DFT results

Er6NiAl5O18 (P-1) was studied in r2SCAN (remark: 4f moments left out; the magnetic order is undecided), where its magnetic moment equals 0.0 μB/atom.
Within r²SCAN+rVV10, chalcopyrite MgSnAs₂ (I4̄2d) is found to have a bulk modulus of 55 GPa.
Within r²SCAN+rVV10, ordered Rb₀.₅Na₀.₂₅Li₀.₂₅YbI₃ (C2/m) is found to have a bulk modulus of 14 GPa.
The (031) surface of MgCuZn (Imma) was studied in r2SCAN, where its surface energy equals 1.4 J/m2.
Within r2SCAN, Zr₃TiO (Pm3̄m) is found to have a magnetic moment of 0.0 μB/atom.
Within r2SCAN, BaAgCuSiSe4 (I-4) is found to have a bulk modulus of 49 GPa.
Within r²SCAN+rVV10, averaged at 300 K, InAsO₄ (indium orthoarsenate) (Pbcn) is found to have a mean hole mass of 4.23 mₑ.
A neutral C monovacancy in ZrTiC (F4̄3m) (C-rich) was studied in r2SCAN, where its formation energy equals 3.3 eV.
NaIn₇Sb₇ (P3̄m1) was studied in r²SCAN+rVV10, where its shear modulus equals 18 GPa and its Young's modulus equals 47 GPa.
Within the study of doping limits (r²SCAN+rVV10, against HSE06's band edges), CuMg₂InTe₄ (I4̄) is found to have a p-type doping limit above the valence-band top of 0.52 eV, a n-type doping limit below the conduction-band bottom of 0.64 eV and a lower doping limit of 0.52 eV.
Within HSE06, Sr₂SnSe₃ (C2/m) is found to have a calculated least direct gap of 2.42 eV and a calculated band gap with spin-orbit coupling of 2.37 eV.
Within r²SCAN+rVV10, Ba₄Nd₄Cd₄OF (I4̄) is found to have a shear modulus of 15 GPa and a Young's modulus of 38 GPa.
A (213̄0) slab of Na₂Cd (P6₃/mmc) was studied in r²SCAN+rVV10, where its surface energy equals 0.2 J/m2.
A (101) slab of Ni₄PtB₃ (I4/mcm) (no spin) was studied in r2SCAN, where its surface energy equals 1.6 J/m2.
K7Ga9S16 (P-1) was studied in HSE06, where its calculated band gap equals 3.5 eV.
TiTaC₂ (P4/mmm) was studied in r2SCAN, where its density equals 9.85 g/cm³, its energy above competing phases equals -1 meV/atom, its cohesive energy equals 7.87 eV/atom and its states at Fermi level equals 0.29 per eV per atom.
Within r²SCAN+U, KCuO2 (Pnma) is found to have a magnetic moment of 0.0 μB/atom.
GdAg₇CdSn₃Te₄Se₈ (P1) was studied in r2SCAN, where its density equals 5.92 g/cm³, its energy above competing phases equals 70 meV/atom and its cohesive energy equals 3.09 eV/atom.
Within r2SCAN, Ni₃PtGa₃Al (R3) is found to have a formation energy of -0.5 eV/atom.
Rb2Pt2CuAg (C2/m) was studied in r2SCAN, where its volume equals 28 Å³/atom.
α-lithium metaaluminate (R3̄m) was studied in r2SCAN, where its hole self-trapping energy equals 0.73 eV and its depth of the self-trapped hole's level equals 2.25 eV.
Within r2SCAN, TiRu₄AlSi₂ (P4/mmm) is found to have a volume of 13 Å³/atom.
Within r2SCAN, a (001) slab of TiGeF₆ (P1) is found to have a surface energy of 0.1 J/m2.
Within r2SCAN, LiCa₂IO₆ (R3̄) is found to have a density of 4.43 g/cm³, an energy above competing phases of 22 meV/atom and a cohesive energy of 4.40 eV/atom.
Hg₄Ge₂₃ (Pm3̄n) was studied in r2SCAN, where its magnetic moment equals 0.0 μB/atom.
Within r²SCANh, K₂CuV₂O₈ (P2₁) (remark: the magnetic order is undecided) is found to have a largest atomic moment of 0.81 μB, a magnetisation of 0.06 T and a lead of parallel spins over the best other order of 0.0 meV per magnetic atom.
Within r2SCAN, Ca₂PbSnSi₂O₁₀ (P1̄) is found to have a bulk modulus of 120 GPa.
Zr₃N₄ (trizirconium tetranitride) (I4₁32) was studied in r2SCAN, where its density equals 5.75 g/cm³, its energy above competing phases equals 91 meV/atom and its cohesive energy equals 6.89 eV/atom. When Zr3N4 (phase not stated) is measured, the density is 5.9 g/cm³.
Within r2SCAN, ZnAlPS (Pna2₁) is found to have a shear modulus of 41 GPa and a Young's modulus of 105 GPa.
A (310) slab of BaLa₃Al₄O₁₂ (Im3̄m) was studied in r2SCAN, where its surface energy equals 1.3 J/m2.
Within HSE06, ordered Mg₀.₂₅Zn₀.₇₅Te (I4̄2m) is found to have a calculated least direct gap of 2.46 eV. As measured, Mg0.25Zn0.75Te (alloy, F-43m) has a band gap of 2.4 eV (UV-vis-NIR transmittance).
Rh₃In₂Al (Cmmm) was studied in r²SCAN+rVV10, where its calculated band gap equals 0.0 eV.